DFT results

[PBEsol] BaSnS3 [Pnma]: volume per atom = 24 Å³/atom
[PBEsol] monoclinic In2 Ni4 Sb2 Ti3 Zr1 [C2]: volume per atom = 17 Å³/atom
[PBEsol] orthorhombic F6 Pb2 Sr1 [Immm]: volume per atom = 17 Å³/atom
[PET-OMAD-S+D3(BJ) (machine-learned potential)] rhombohedral Br1 H2 Lu1 [R-3m]: volume per atom = 13 Å³/atom
[PET-OMAD-S (machine-learned potential)] cubic Ir1 Sc1 Y1 Zn1 [F-43m]: volume per atom = 19 Å³/atom
[r2SCAN] Rb4KI5 [I4/mmm]: volume per atom = 50 Å³/atom
[PET-MAD-S 1.6 (machine-learned potential)] CuTiGe [Pnma]: volume per atom = 14 Å³/atom
[PBEsol] orthorhombic Ca1 Cu1 In2 [Cmcm]: volume per atom = 22 Å³/atom [observed: volume 22.09 Å³/atom (diffraction)]
[PET-OMat-S (machine-learned potential)] monoclinic Al1 Ba1 Ir1 Sr1 [Cm]: volume per atom = 35 Å³/atom
[r2SCAN+rVV10] galena (PbS) [Fm-3m]: volume per atom = 26 Å³/atom [observed: volume 26.15 Å³/atom (diffraction)]
[SOGGA] Cu2CdSiSe3Te [Cm]: volume per atom = 23 Å³/atom
[rev-vdW-DF2] monoclinic In2 Sn1 Te4 [C2/m]: volume per atom = 32 Å³/atom
[EAM (force field)] trigonal Al3 Co2 [P-3m1]: volume per atom = 15 Å³/atom
[PBEsol] monoclinic Ag1 Au3 In1 [C2/c]: volume per atom = 18 Å³/atom
[r2SCAN] cubic Cu1 Ga1 Zr1 [F-43m]: volume per atom = 18 Å³/atom
[MACE-MPA-0 (machine-learned potential)] Sn3Si6C [Imm2]: volume per atom = 22 Å³/atom
[MACE-MPA-0 (machine-learned potential)] tetragonal Co1 Ge1 Pr1 [P4/nmm]: volume per atom = 20 Å³/atom [observed: volume 19.67 Å³/atom (diffraction)]
[EAM (force field)] monoclinic Mo1 Pt8 W3 [C2/m]: volume per atom = 16 Å³/atom
[HSE06] tetragonal As1 Au1 O4 [I-4]: volume per atom = 14 Å³/atom
[r2SCAN] tetragonal Lu1 Sn2 Zn1 [P4/nmm]: volume per atom = 22 Å³/atom
[r2SCAN] tetragonal Cl1 Cu1 I1 O2 Sr2 [I4mm]: volume per atom = 21 Å³/atom
[PET-OMat-S (machine-learned potential)] tetragonal Ni1 Rh8 [I4/mmm]: volume per atom = 14 Å³/atom
[r2SCAN] orthorhombic Li2 O3 Si1 [Cmc21]: volume per atom = 10 Å³/atom [observed: volume 9.83 Å³/atom (298 K, diffraction)]
[PBEsol] orthorhombic Fe1 H1 Zr1 [Pmma]: volume per atom = 11 Å³/atom
[PET-OMat-S (machine-learned potential)] orthorhombic As4 In1 Si1 Zn2 [Fmm2]: volume per atom = 24 Å³/atom
[rVV10] monoclinic Br5 I1 Mg2 Mn1 [Cm]: volume per atom = 28 Å³/atom
[PBEsol] monoclinic Se4 Sn3 [C2/m]: volume per atom = 27 Å³/atom
[r2SCAN] orthorhombic B4 Mg1 [Pnma]: volume per atom = 9 Å³/atom [observed: volume 9.04 Å³/atom (diffraction)]
[MACE-MPA-0 (machine-learned potential)] monoclinic C1 La2 N1 Ni4 Sb2 [C2/m]: volume per atom = 17 Å³/atom
[PBEsol] orthorhombic B1 Co1 [Cmcm]: volume per atom = 8 Å³/atom [observed: B1 Co1 (Pnma): volume 7.86 Å³/atom (diffraction)]
[PET-OMat-S (machine-learned potential)] rhombohedral Te3 V2 [R-3] (remark: not the ground state): volume per atom = 25 Å³/atom
[SevenNet-0 (machine-learned potential)] Nb4VGa3 [I4/mcm]: volume per atom = 17 Å³/atom